First-principles data

SnPb₂STe₂ [P3m1, No. 156], +1.6% biaxial strain in the (0001) plane; DFT-LDA; mean atomic volume 29.5 Å3/atom
CoTa₃ [P4/mmm, No. 123]; PET-OMat-S (machine-learned potential); VRH shear modulus G 44.38 GPa; polycrystalline Young's modulus (Hill) 123.9 GPa; elastic tensor component C11 240.6 GPa; elastic tensor component C12 193.6 GPa; elastic tensor component C13 168.8 GPa; elastic tensor component C33 241.8 GPa
MgCa₂Te₃ [P3̄m1, No. 164]; DFT (r2SCAN); mean atomic volume 30.4 Å3/atom
aluminium selenide [Cc, No. 9], +2% biaxial strain in the (001) plane; PET-MAD-S 1.6 (machine-learned potential); mean atomic volume 26.2 Å3/atom [expt.: unstrained Al2Se3 (Cc): volume = 24.63 Å³/atom (diffraction)]
1T-hafnium diselenide [P3̄m1, No. 164], +3.6% shear strain between [1-100] and [11-20]; DFT-LDA; calculated smallest direct gap 1.062 eV [expt.: unstrained HfSe2 (1T, P-3m1): smallest direct gap = 2.02 eV (reflectivity)]
Ag2O3 [Fdd2], -3% biaxial strain in the (100) plane, other dimensions held; HLE17; calculated smallest direct gap 0.914 eV
Cu₂BaO₂ [I4₁/amd, No. 141], +2.25% shear strain between [001] and [100]; DFT (r2SCAN); strain-induced change in total energy 0.483 meV/atom; shearing stress 0.417 GPa
Al₂PAs [R3̄m, No. 166], +2.4% biaxial strain in the (0001) plane, other dimensions held; DFT (PBEsol); electronic density of states near the Fermi level (within about 0.2 eV) 0.357 states/eV per atom; strain-induced change in total energy 12.80 meV/atom; mean in-plane stress (negative in compression) 4.713 GPa
CdPd₅ [Cmmm, No. 65]; DFT (r2SCAN); mean atomic volume 15.5 Å3/atom
ZrTaZn4 [F-43m]; DFT (PBEsol) (remark: without LO-TO splitting); highest optical phonon frequency at Γ 308 1/cm
TaCrSr₂O₆ [I4/m, No. 87]; DFT (PBEsol) (remark: not the ground state); conduction-band effective mass 0.59 mₑ
barium metaniobate [Pbam, No. 55]; HISS; compression modulus 138 GPa
Pt7Pd [Fm-3m]; DFT (r2SCAN); electronic density of states near the Fermi level (within about 0.2 eV) 1.766 states/eV per atom
In₂HgZnF₁₀ [P1̄, No. 2]; DFT (PBEsol); calculated smallest direct gap 2.252 eV
Ga₂InSb₃ [C2/m, No. 12]; HISS; calculated band gap 0.68 eV
Sn₂Ir₂Ba [I4/mmm, No. 139]; hybrid DFT (HSE06); mean atomic volume 23.7 Å3/atom
MgWCl6 [R-3]; MACE-MPA-0 (machine-learned potential); mean atomic volume 24.2 Å3/atom
Ba₂H₃Br [P3̄m1, No. 164]; SOGGA; mean atomic volume 20.5 Å3/atom [expt.: volume = 21.56 Å³/atom (diffraction)]
Ca₄SbTe₂Cl [I4/mmm, No. 139]; DFT (PBEsol); E_form -1.60 eV atom⁻¹
MgBa₂P₂ [Cmc2₁, No. 36]; hybrid DFT (HSE06); calculated band gap 1.60 eV
Zn₃HgMg₂Te₆ [P3m1, No. 156]; DFT (PBEsol); E_form -0.48 eV atom⁻¹
HfCs₂Br₄I₂ [I4/mmm, No. 139]; hybrid DFT (HSE06); calculated band gap 3.67 eV
Al₃Te₂Se [C2/m, No. 12]; HISS; calculated band gap 0.00 eV
strontium yttrium niobate [C2/m, No. 12]; DFT (r2SCAN); mean atomic volume 14.2 Å3/atom [expt.: Sr2YNbO6 (P21/c): volume = 14.05 Å³/atom (293 K, diffraction)]
Fe2RuAl3 [P4/mmm]; PBEsol+SOC; electronic density of states near the Fermi level (within about 0.4 eV) 1.001 states/eV per atom; maximum spin magnetic moment on a single atom 0.796 μ_B; maximum on-site orbital magnetic moment (absolute value) 0.044 μ_B
barium monoferrite (Fe₂BaS₄); HSE03; calculated band gap 2.25 eV
Zn₂CdS₃ [P3m1, No. 156], at 1.5 GPa; QSGW; calculated smallest direct gap 3.346 eV
RhNaO₂ [R3m, No. 160]; hybrid DFT (HSE06); calculated smallest direct gap 3.222 eV [expt.: RhNaO2 (R-3m): band gap = 1.8 eV (298 K, UV-vis diffuse reflectance)]
lithium nitride [Pm3̄m, No. 221], +2% uniaxial strain along [001], other dimensions held; DD-r²SCANH; calculated smallest direct gap 3.075 eV
cubic ZrO2 [Fm-3m]; SCAN (remark: doubtful: it includes the strain energy of another functional's geometry); ΔE relative to P21/c 52.06 meV/atom
SnCdRbKCl₆ [R3, No. 146]; PET-OMAD-S (machine-learned potential); highest zone-center phonon frequency of the computed cell 254.6 1/cm
CuAgGa2Br8 [C2]; DFT (r2SCAN) (remark: without LO-TO splitting); highest optical phonon frequency at Γ 276 1/cm